Crystal; Space group; System; expt.; Method; Result
orthorhombic C₆H₂Br₂N₂O; #19; under 1 GPa pressure; C6H2Br2N2O (P212121): a = 4.098, b = 6.553, c = 26.857 Å (200 K, diffraction, on the paper's own axes); HSE06+D3; "unit cell dimension a 4.064 Å; b 6.488 Å; lattice parameter c 26.76 Å; ρ_calc 2.616 g/cm3; mean nearest-neighbour distance 1.335 Å; minimum distance from C to its nearest neighbors 1.080 Å"
hexagonal YZnSn; #194; biaxially strained by -0.5% in the (0001) plane; -; r2SCAN meta-GGA; "unit cell dimension a 4.530 Å; ρ_calc 6.715 g/cm3; mean nearest-neighbour distance 2.821 Å"